| Crystal | Symmetry | Case | Theory | Remark | Result | experiment |
|---|---|---|---|---|---|---|
| Sc₂TiCo₃ | P2/m | - | GGA-PBEsol | - | a-axis length 4.306 Å; unit-cell parameter b 3.006 Å; lattice parameter c 6.809 Å; ρ_calc 6.246 g/cm³; mean distance to the closest neighbouring atom 2.559 Å; mean Sc–neighbor distance (14 nearest neighbors) 2.821 Å | - |
| alpha-PbO2-type magnesium hydride | - | input symmetry: Pca21, No. 29 | PET-OMAD-S (machine-learned potential) | without LO-TO splitting | highest Γ-point phonon frequency 1455 cm-1 | - |
| ordered In₀.₈Al₀.₂As | I4̄ | - | PET-OMat-S (machine-learned potential) | - | elastic stiffness c44 36.92 GPa; Poisson's ratio from the Hill-averaged bulk and shear moduli 0.268; empirically estimated Vickers hardness 4.238 GPa; speed of sound (longitudinal, polycrystalline) 4.185 km/s; transverse elastic wave velocity in the polycrystal 2.356 km/s; Debye temperature Θ_D from the average sound velocity 256.2 K | - |
| ordered ZrS₁.₅Te₀.₅ | P3m1 | - | rVV10 | - | elastic stiffness c33 42.82 GPa; elastic stiffness c44 9.55 GPa; Poisson's ratio from the Hill-averaged bulk and shear moduli 0.254 | - |
| Sn₄Se₅ | I4/m | - | MACE-MPA-0 (machine-learned potential) | - | incompressibility 36 GPa | - |
| IrPt₃Rh₄ | R3̄m | under 4.5 GPa pressure | r²SCAN+SOC | - | average volume per atom 14.2 Å³/atom | - |
| zinc-blende cadmium telluride | F4̄3m | - | GGA-PBEsol | - | mean phonon thermal conductivity κ_ph at a temperature of 300 K 6.633 W/m-K; isotopically pure lattice thermal conductivity κ_pure at room temperature, averaged over x, y and z 6.795 W/m-K | thermal conductivity = 7.5 W/(m K) (300 K) |
| CoPt₂Ni | P2/m | - | GGA-PBEsol | - | minimum optical phonon frequency ω_min at the Γ point (imaginary modes negative) 72.37 cm-1 | - |
| K₂PI₅ | I4mm | - | r²SCAN+D3(BJ) | - | average electron effective mass 0.47 m_e | - |
| La₂TiNbGe₂ | P4̄m2 | biaxial ε_∥ = +2%, (001) plane | r²SCAN | - | minimum optical phonon frequency ω_min at the Γ point (imaginary modes negative) 75.99 cm-1 | - |
| In₄PN₂Sb | Pm | - | HSE | - | formation energy from the elements 0.10 eV atom⁻¹ | - |
| Mg2SiGeO6 | C2/m | - | HSE | - | mean Si–neighbor distance (6 nearest neighbors) 1.809 Å; mean Ge–neighbor distance (6 nearest neighbors) 1.889 Å | - |
| Sc₂PC | R3̄m | - | GGA-PBEsol | doubtful: two programs disagree under PBEsol | free-carrier plasma energy in the c direction 1.598 eV; ρλ figure of merit for c-axis transport 92.68 10⁻¹⁶ Ω m² | - |
| BaAuO₂ | P6₃/mmc | - | GGA-PBEsol | - | minimum optical phonon frequency ω_min at the Γ point (imaginary modes negative) 27.18 cm-1 | - |
| cubic perovskite calcium ferrate(IV) | - | lattice parameters set to SrFeO₃ values | GGA-PBEsol | - | minimum optical phonon frequency ω_min at the Γ point (imaginary modes negative) 63.74 cm-1 | - |
| InAlSe3 | Cc | - | r²SCAN | - | minimum optical phonon frequency ω_min at the Γ point (imaginary modes negative) 47.88 cm-1 | - |
| CaYAuTe₃ | Cmcm | - | r²SCAN | - | average electron effective mass 0.54 m_e | - |
| VCr₃Se₃S₃ | P1 | - | HSE | not the ground state | magnetic moment per atom 1.10 μB/atom | - |
| Hf₂Ti₂P | P3̄m1 | - | LAK | - | formation energy from the elements -0.34 eV atom⁻¹ | - |
| RbTaSBr₄ | C2 | - | PET-OMat-S+D3(BJ) (machine-learned potential) | - | incompressibility 14 GPa | - |
| Ti2VPt | P4/mmm | - | HSE | - | average volume per atom 15.0 Å³/atom | - |
| NiGa2O4 | P-3m1 | - | DFT-LDA | - | magnetic moment per atom 0.27 μB/atom | - |
| CdAsP | I2₁2₁2₁ | - | PET-OMAD-S (machine-learned potential) | - | average volume per atom 23.2 Å³/atom | - |
| spinel cadmium indate | Fd3̄m | biaxial ε_∥ = +1.2%, (111) plane | MACE-MPA-0 (machine-learned potential) | - | minimum optical phonon frequency ω_min at the Γ point (imaginary modes negative) 77.58 cm-1 | - |
| BaMgCu₂P₂ | P3̄m1 | biaxial ε_∥ = +0.5%, (112̄0) plane | r²SCAN | without LO-TO splitting | highest Γ-point phonon frequency 270 cm-1 | - |
| CsRb₃TeHI | Imm2 | sheared by +3% between the [100] and [010] axes | DD-PBE0 | - | calculated minimum direct band gap 3.899 eV | - |
| In2Ga2NSb3 | Pmm2 | - | GGA-PBEsol | - | Debye temperature Θ_D from the average sound velocity 216.6 K | - |
| Ti₃Ag | P6₃/mmc | - | PBEsol+SOC | doubtful: it includes the strain energy of another functional's geometry | enthalpy of mixing ΔH_mix with respect to pure P63/mmc titanium and P63/mmc silver 82.87 meV atom⁻¹ | - |
| Ca2Pt2Cd | Immm | - | GGA-PBEsol | - | average volume per atom 21.7 Å³/atom | - |
| CuAgGeS₂Te | Cm | biaxial ε_∥ = -1.5%, (010) plane | r²SCANh | - | calculated E_gap 1.13 eV | - |
| MgRh₅ | R32 | under 12 GPa pressure | HISS | - | minimum optical phonon frequency ω_min at the Γ point (imaginary modes negative) -35.11 cm-1 | - |
| Ga₃AlAs₂Sb₂ | R3m | - | GAM | - | average volume per atom 28.0 Å³/atom | - |